Simulation summary

As measured, MnGaGe (P4/nmm) has a saturation moment per atom of 0.5533 μB (4.2 K, saturation magnetization). With r2SCAN+rVV10, we obtain for MnGaGe in P4/nmm a net magnetization of 1.0 μB/atom.